Computed values

formula, space group, system, theory, remark, result, experiment
Mn2Co2N, P4/mmm, +2% biaxial strain in the (110) plane, PET-OMat-S (machine-learned potential), -, volume 10.9 Å³ per atom, -
hexagonal TaHfC2, P-6m2, -, RPBE, -, formation energy -0.68 eV per atom, -
HfZrO4, I41/a, -, GGA-PBE, doubtful: it includes the strain energy of another functional's geometry, formation energy -3.47 eV per atom, -
cubic MnNi, Pm-3m, in the unit cell of BeNi, LDA, -, density of states within about 0.2 eV of the Fermi level 1.799 states/eV per atom; mean Fermi velocity 2.683 10⁵ m/s; spin polarisation near the Fermi level -15.97 %; largest spin moment on one atom 0.371 μB, -
MnGeO3 ilmenite, -, -1% axial strain in the [0001] direction, GGA-PBEsol, -, lattice constant a 5.034 Å; lattice constant c 14.23 Å; density 5.600 g/cm³; mean distance to the nearest neighbour 1.927 Å; shortest distance from O to its first shell of neighbours 1.890 Å; longest distance from O to its first shell of neighbours 2.071 Å, "unstrained MnGeO3 (R-3): a = 5.015, c = 14.324 Å (X-ray diffraction); unstrained MnGeO3 (orthopyroxene, Pbca): density 4.777 g/cm³ (calculated from lattice constants, X-ray diffraction)"
TaNbO5, Pmc21, +2.4% biaxial strain in the (010) plane, LDA, -, calculated smallest direct gap 2.551 eV, -
2H-InCuO2, P6_3/mmc, at 3 GPa, GGA-PBE, -, lattice constant a 3.322 Å; density 6.272 g/cm³; mean distance to the nearest neighbour 1.931 Å; mean distance from the In site to its 6 nearest neighbours 2.197 Å, -
tetragonal Fe2PtPd, P4/mmm, FM ordering, GGA-PBE, -, volume 13.9 Å³ per atom, -
tetragonal IrNiSi2, P4mm, -, LDA, without LO-TO splitting, highest zone-center phonon frequency 412 cm⁻¹, -
rhombohedral Bi2FeAlO6, R3, "biaxial ε_∥ = +1%, (0001) plane", r²SCAN, not the ground state, strain normal to the (0001) plane -0.473 %, -
rhombohedral KTiPBr, R3m, -, MACE-MPA-0 (machine-learned potential), -, formation energy -0.96 eV per atom, -
monoclinic ordered MoS0.25Se1.75, Pm, -, rev-vdW-DF2, -, lattice constant a 5.688 Å; lattice constant b 3.285 Å; lattice constant c 12.96 Å; density 6.642 g/cm³; mean distance to the nearest neighbour 2.506 Å; β of the conventional cell 90.01 °, -
monoclinic Tl5Sb4Bi, Cm, -, PET-OMat-S (machine-learned potential), -, formation energy 0.15 eV per atom, -
Hg2GeSe4, I-4, +1% biaxial strain in the (100) plane, HSE06@PBE, -, calculated band gap 1.15 eV, "unstrained Hg2GeSe4 (I-4): band gap 1.17 eV (powder, UV-vis diffuse reflectance)"
BaO6BrCl, Cc, +1.6% biaxial strain in the (010) plane, MACE-MPA-0+D3(BJ) (machine-learned potential), -, volume 18.0 Å³ per atom, -
orthorhombic Hf3CN2, Immm, -, PET-OMat-S (machine-learned potential), -, formation energy -1.59 eV per atom, -
orthorhombic K4HfCO6, Imm2, -, GGA-PBEsol, -, mean electron effective mass 0.55 electron masses, -
PbAl2ZrO6, Imm2, -, HSE06@PBE, -, calculated band gap 3.93 eV, -
tetragonal GeS2, I-42d, -, B3LYP, -, calculated smallest direct gap 3.986 eV, -
hexagonal Cs3ClBr2, P-6m2, -, PBEsol+D3(BJ), -, mean electron effective mass 0.38 electron masses, -
orthorhombic Pb3F5I, Cmc2_1, at 4.5 GPa, SCAN, -, calculated smallest direct gap 3.873 eV, -
cubic Cs2NaFeF6, Fm-3m, -, HSE06, -, calculated band gap 5.16 eV, -
InGa3Te4, P3m1, -, PBE+D3(BJ), -, calculated band gap 0.22 eV, -
6H-SiC, P6_3mc, +1.5% axial strain in the [0001] direction, GGA-PBEsol, -, calculated smallest direct gap 2.993 eV, "unstrained SiC (cubic, F-43m): smallest direct gap 6.0 eV (300 K)"
tetragonal ordered In0.5Al0.5Sb, I-42d, -, GGA-PBEsol, -, calculated band gap 0.54 eV, -
MgScS2I, I-4m2, -, r2SCANh, -, calculated smallest direct gap 3.238 eV, -
Sr2ZrTiO6, P4/mmm, -, PBE0, -, calculated smallest direct gap 4.623 eV, -
InAlN2, P3m1, -, GGA-PBE, -, volume 13.3 Å³ per atom, -
trigonal Cd2SnSe3, P-3m1, -, LDA, -, formation energy -0.47 eV per atom, -
Mg2ZnO3, P-3m1, "+2.4% biaxial strain in the (0001) plane, other dimensions held", rigid-ion Morse (force field), -, "energy relative to the unstrained cell 13.30 meV/atom; mean in-plane stress, positive in tension 8.949 GPa", -
high quartz (SiO2), -, -, PBE0, -, calculated smallest direct gap 8.365 eV, "SiO2 (P42/mnm): optical gap 8.75 eV (single crystal, 290 K, optical absorption threshold)"
orthorhombic Hf2SnO6, Immm, -, PET-OMAD-S (machine-learned potential), -, volume 10.7 Å³ per atom, -